Within DFT (r2SCAN), Ruddlesden–Popper Sr<sub>3</sub>Ti<sub>2</sub>O<sub>7</sub> (I4/mmm) is found to have a lattice constant a of 3.902 Å, a lattice constant c of 20.34 Å, a density of 5.045 g/cm³, a mean distance to the nearest neighbour of 2.111 Å, a shortest distance from O to its first shell of neighbours of 1.951 Å and a longest distance from O to its first shell of neighbours of 1.985 Å. When it is measured, a = 3.898, c = 20.341 Å (powder, 300 K, X-ray diffraction).
Cs<sub>2</sub>BaCaZnSe<sub>4</sub> (Cm) (+3% biaxial strain in the (010) plane) was studied in DFT (r2SCAN), where its lattice constant a equals 18.35 Å, its lattice constant b equals 4.471 Å, its lattice constant c equals 8.895 Å, its density equals 3.977 g/cm³, its mean distance to the nearest neighbour equals 2.923 Å and its shortest distance from Ca to its first shell of neighbours equals 2.782 Å.
Within r²SCAN+D3(BJ), N<sub>2</sub>S<sub>3</sub>O (Cc) (at 4 GPa) is found to have a lattice constant a of 7.112 Å, a lattice constant b of 8.504 Å, a lattice constant c of 6.814 Å, a density of 2.541 g/cm³, a mean distance to the nearest neighbour of 1.547 Å and a shortest distance from N to its first shell of neighbours of 1.556 Å. Measurements on N2S3O (Cc) find a = 7.617, b = 9.23, c = 7.05 Å (93 K, X-ray diffraction, on the paper's own axes).
Within DFT (r2SCAN), Ba<sub>2</sub>Bi<sub>3</sub> (Immm) (+2% biaxial strain in the (001) plane) is found to have a lattice constant a of 4.905 Å, a lattice constant b of 8.141 Å, a lattice constant c of 10.16 Å, a density of 7.379 g/cm³, a mean distance to the nearest neighbour of 3.495 Å and a shortest distance from Ba to its first shell of neighbours of 3.697 Å. In experiments on Ba2Bi3 (Immm), a = 4.819, b = 7.989, c = 9.982 Å (293 K, diffraction, on the paper's own axes).
ordered Cd<sub>0.2</sub>Hg<sub>0.8</sub>Se<sub>0.6</sub>Te<sub>0.4</sub> (Imm2) was studied in DFT (r2SCAN), where its lattice constant a equals 4.502 Å, its lattice constant b equals 4.503 Å, its lattice constant c equals 31.36 Å, its density equals 7.350 g/cm³, its mean distance to the nearest neighbour equals 2.718 Å and its shortest distance from Cd to its first shell of neighbours equals 2.679 Å.
Bi2Ti4O11 (C2/m) (+1% biaxial strain in the (001) plane) was studied in hybrid DFT (HSE06), where its lattice constant a equals 14.86 Å, its lattice constant b equals 3.798 Å, its lattice constant c equals 10.17 Å, its density equals 6.258 g/cm³, its mean distance to the nearest neighbour equals 1.937 Å and its shortest distance from Bi to its first shell of neighbours equals 2.122 Å. In the lab, unstrained Bi2Ti4O11 (C2/c) shows a density of 6.1 g/cm³ (single crystal, pycnometric).
Within DFT (r2SCAN), ordered In<sub>0.5</sub>Al<sub>0.5</sub>N (R3m) (-0.8% biaxial strain in the (10-10) plane) is found to have a lattice constant a of 3.311 Å, a lattice constant c of 16.29 Å, a density of 5.509 g/cm³, a mean distance to the nearest neighbour of 1.941 Å, a shortest distance from N to its first shell of neighbours of 1.845 Å and a longest distance from N to its first shell of neighbours of 2.169 Å.
Within hybrid DFT (HSE06), InAl<sub>5</sub>AsSb<sub>5</sub> (P3m1) (at 6 GPa) is found to have a lattice constant a of 4.231 Å, a lattice constant c of 20.68 Å, a density of 4.835 g/cm³, a mean distance to the nearest neighbour of 2.558 Å, a shortest distance from Al to its first shell of neighbours of 2.394 Å and a longest distance from Al to its first shell of neighbours of 2.594 Å.
GaNbO4 (F-43m) was studied in hybrid DFT (HSE06), where its lattice constant a equals 8.411 Å, its density equals 2.530 g/cm³ and its mean distance to the nearest neighbour equals 1.819 Å.
Ni<sub>3</sub>In<sub>2</sub>Se<sub>2</sub> shandite (at 8 GPa) was studied in DFT (r2SCAN), where its lattice constant a equals 5.269 Å, its lattice constant c equals 13.83 Å, its density equals 8.445 g/cm³, its mean distance to the nearest neighbour equals 2.378 Å, its shortest distance from Se to its first shell of neighbours equals 2.250 Å and its longest distance from Se to its first shell of neighbours equals 2.250 Å. As measured, Ni3In2Se2 (R-3m) at ambient pressure has a = 5.42, c = 14.214 Å (powder XRD).
Within DFT (r2SCAN), MgTiZnGa (Pmmm) is found to have a lattice constant a of 3.819 Å, a lattice constant b of 4.012 Å, a lattice constant c of 4.177 Å, a density of 5.379 g/cm³ and a mean distance to the nearest neighbour of 2.769 Å.
Within DFT (r2SCAN), Ba2CaAl2As4 (C2/m) is found to have a lattice constant a of 16.02 Å, a lattice constant b of 4.146 Å, a lattice constant c of 7.809 Å, a density of 4.548 g/cm³, a mean distance to the nearest neighbour of 2.700 Å and a β of the conventional cell of 109.8 °.
Within DFT (r2SCAN), InSb (at 3 GPa) is found to have a lattice constant a of 6.428 Å, a density of 5.918 g/cm³, a mean distance to the nearest neighbour of 2.783 Å, a shortest distance from In to its first shell of neighbours of 2.783 Å, a longest distance from In to its first shell of neighbours of 2.783 Å and a change in volume of -5.862 %. Experiment gives InSb (cubic, F-43m) at ambient pressure a = 6.48 Å. Experiment gives InSb (zincblende, F-43m) at ambient pressure a density of 5774 kg/m³ (300 K).
Ba3FeBi2O9 (P-3m1) was studied in DFT (r2SCAN), where its lattice constant a equals 5.943 Å, its lattice constant c equals 7.306 Å, its density equals 7.652 g/cm³, its mean distance to the nearest neighbour equals 2.249 Å, its shortest distance from Fe to its first shell of neighbours equals 2.015 Å and its longest distance from Fe to its first shell of neighbours equals 2.015 Å.
Within DFT-PBEsol, Rb<sub>2</sub>Cd<sub>2</sub>F<sub>4</sub>BrCl (I4mm) is found to have a lattice constant a of 5.960 Å, a lattice constant c of 13.14 Å, a density of 4.177 g/cm³, a mean distance to the nearest neighbour of 2.392 Å, a shortest distance from F to its first shell of neighbours of 2.225 Å and a longest distance from F to its first shell of neighbours of 2.233 Å.
Within hybrid DFT (HSE06), GaAlB<sub>3</sub>N<sub>5</sub> (R3m) is found to have a lattice constant a of 2.796 Å, a lattice constant c of 34.47 Å, a density of 4.250 g/cm³, a mean distance to the nearest neighbour of 1.619 Å, a shortest distance from B to its first shell of neighbours of 1.502 Å and a longest distance from B to its first shell of neighbours of 1.696 Å.
Within hybrid DFT (HSE06), Fr<sub>2</sub>MoOCl<sub>5</sub> (I4mm) is found to have a lattice constant a of 7.495 Å, a lattice constant c of 10.66 Å, a density of 4.079 g/cm³ and a mean distance to the nearest neighbour of 2.556 Å.
Within DFT (r2SCAN), In<sub>2</sub>GaPAs<sub>2</sub> (I-4m2) is found to have a lattice constant a of 4.162 Å, a lattice constant c of 17.74 Å, a density of 5.189 g/cm³ and a mean distance to the nearest neighbour of 2.520 Å.
Within DFT (r2SCAN), Ba<sub>2</sub>ScO<sub>3</sub> (Immm) (+0.75% uniaxial strain along [001]) is found to have a lattice constant a of 3.839 Å, a lattice constant b of 4.176 Å, a lattice constant c of 13.86 Å, a density of 5.497 g/cm³, a mean distance to the nearest neighbour of 2.311 Å and a shortest distance from Ba to its first shell of neighbours of 2.742 Å.
Within DFT (r2SCAN), ordered Ba<sub>0.5</sub>Sr<sub>0.5</sub>PtAs (P-3m1) is found to have a lattice constant a of 4.296 Å, a lattice constant c of 9.334 Å, a density of 8.516 g/cm³ and a mean distance to the nearest neighbour of 2.784 Å.
RhCo<sub>2</sub>Al<sub>3</sub> (P4/mmm) was studied in DFT (r2SCAN), where its lattice constant a equals 2.896 Å, its lattice constant c equals 8.576 Å, its density equals 6.967 g/cm³, its mean distance to the nearest neighbour equals 2.480 Å and its mean distance from Rh to its 14 nearest neighbours equals 2.705 Å.
Within DFT (r2SCAN), ordered Ge<sub>0.25</sub>Si<sub>0.75</sub> (Pmm2) is found to have a lattice constant a of 3.871 Å, a lattice constant b of 6.396 Å, a lattice constant c of 6.698 Å, a density of 3.142 g/cm³, a mean distance to the nearest neighbour of 2.363 Å and a mean distance from Ge to its 4 nearest neighbours of 2.407 Å.
Within DFT (r2SCAN), ordered YAgSe<sub>1.5</sub>S<sub>0.5</sub> (Cm) (at 2 GPa) is found to have a lattice constant a of 14.90 Å, a lattice constant b of 4.124 Å, a lattice constant c of 7.029 Å, a density of 5.636 g/cm³ and a mean distance to the nearest neighbour of 2.619 Å.
Within r²SCAN+rVV10, GeCrTe<sub>3</sub> (R-3) is found to have a lattice constant a of 6.874 Å, a lattice constant c of 20.77 Å, a density of 5.948 g/cm³ and a mean distance to the nearest neighbour of 2.585 Å. Experiment gives it a = 6.817, c = 20.532 Å (polycrystal, X-ray diffraction) and a density of 6.091 g/cm³ (trigonal, 293 K, calculated from X-ray cell).
ordered Sn<sub>0.25</sub>Si<sub>0.25</sub>Ge<sub>0.5</sub> (P3m1) (+1.5% uniaxial strain along [1-100]) was studied in DFT (r2SCAN), where its lattice constant a equals 4.173 Å, its lattice constant c equals 20.20 Å, its density equals 4.821 g/cm³, its mean distance to the nearest neighbour equals 2.476 Å, its shortest distance from Sn to its first shell of neighbours equals 2.585 Å and its longest distance from Sn to its first shell of neighbours equals 2.655 Å.
Within DFT (r2SCAN), In<sub>2</sub>H<sub>2</sub>O<sub>2</sub>SeS (Pm) is found to have a lattice constant a of 6.034 Å, a lattice constant b of 3.734 Å, a lattice constant c of 6.262 Å, a density of 4.710 g/cm³, a mean distance to the nearest neighbour of 1.630 Å and a β of the conventional cell of 110.5 °.
MoGeSi (C2/m) was studied in DFT (r2SCAN), where its lattice constant a equals 8.633 Å, its lattice constant b equals 3.262 Å, its lattice constant c equals 6.527 Å, its density equals 7.673 g/cm³, its mean distance to the nearest neighbour equals 2.623 Å and its β of the conventional cell equals 112.1 °.
In<sub>2</sub>AlN<sub>3</sub> (P3m1) was studied in DFT (r2SCAN), where its lattice constant a equals 3.381 Å, its lattice constant c equals 8.388 Å, its density equals 5.973 g/cm³, its mean distance to the nearest neighbour equals 2.017 Å, its shortest distance from Al to its first shell of neighbours equals 1.857 Å and its longest distance from Al to its first shell of neighbours equals 2.025 Å.
Ta<sub>2</sub>NbSi (Ama2) (-1% biaxial strain in the (010) plane) was studied in DFT (r2SCAN), where its lattice constant a equals 5.092 Å, its lattice constant b equals 7.250 Å, its lattice constant c equals 7.108 Å, its density equals 12.22 g/cm³, its mean distance to the nearest neighbour equals 2.603 Å and its shortest distance from Nb to its first shell of neighbours equals 2.519 Å.
Within DFT (r2SCAN), InVSe<sub>2</sub> (P-6m2) is found to have a lattice constant a of 3.337 Å, a lattice constant c of 9.030 Å, a density of 6.172 g/cm³, a mean distance to the nearest neighbour of 2.595 Å, a shortest distance from Se to its first shell of neighbours of 2.469 Å and a longest distance from Se to its first shell of neighbours of 2.469 Å.
Cs<sub>2</sub>SiS<sub>3</sub> (C2/m) was studied in DFT (r2SCAN), where its lattice constant a equals 13.80 Å, its lattice constant b equals 7.211 Å, its lattice constant c equals 10.00 Å, its density equals 3.199 g/cm³, its mean distance to the nearest neighbour equals 2.572 Å and its β of the conventional cell equals 125.5 °.
TiTaGe<sub>2</sub>As<sub>2</sub> (P4mm) was studied in DFT (r2SCAN), where its lattice constant a equals 3.561 Å, its lattice constant c equals 7.914 Å, its density equals 8.670 g/cm³, its mean distance to the nearest neighbour equals 2.638 Å and its mean distance from Ta to its 9 nearest neighbours equals 2.742 Å.